Calculations on tungsten trisulphide (WS3) (space group Pm-3m) (+1.2% biaxial strain in the (111) plane) with rev-vdW-DF2 yield an energy relative to the unstrained cell of 2.640 meV/atom and a mean in-plane stress, positive in tension of 1.369 GPa. Calculations on MgO5Zn4 (space group I-4) (+2% biaxial strain in the (001) plane, other dimensions held) with PBEsol yield a theoretical smallest direct gap of 1.008 eV. Experiment gives Zn0.8Mg0.2O (alloy, Fm-3m) a smallest direct gap of 4.73 eV (film, abstract says band gap). Calculations on WMo2 (space group Fmmm) with PBE yield a density of states within about 0.2 eV of the Fermi level of 0.549 states/eV per atom, a mean Fermi velocity of 7.535 10⁵ m/s, a shear modulus (Hill average) of 127.2 GPa, a Young's modulus (Hill average) of 330.6 GPa, a Drude plasma energy (mean over directions) of 7.720 eV and a resistivity times mean free path, ρλ (mean over directions) of 7.219 10⁻¹⁶ Ω m². With rigid-ion Morse (force field), we obtain for MgO2Zn (space group P3m1) (P3m1 order with 33% unlike pairs) a volume of 11.8 Å³/atom. Calculations on O5SbTa (space group Pm) (-0.8% biaxial strain in the (100) plane) with HSE06@PBE yield a theoretical smallest direct gap of 4.217 eV. With PET-MAD-S 1.6 (machine-learned potential), we obtain for Ge4Si (space group Imma) (-0.75% biaxial strain in the (010) plane) a volume of 22.1 Å³/atom. With PBE+U, we obtain for GdCu6Zn2In4 (space group Immm) a largest spin moment on one atom of 6.940 μB. With PBE, we obtain for Cu2LiNaO4 (space group P-1) (+1.5% biaxial strain in the (010) plane) a longest distance from Li to its first shell of neighbours of 2.450 Å and a strain normal to the (010) plane of -1.089 %.